With DFT (PBEsol), we obtain for YZr2Au4Zn [R-3m] a cell volume per atom of 19 Å³/atom.

With MACE-MPA-0 (machine-learned potential), we obtain for corundum-type V2O3 [R-3c] a cell volume per atom of 11 Å³/atom. Experimentally, V2O3 (R-3c) has a volume of 9.88 Å³/atom (diffraction).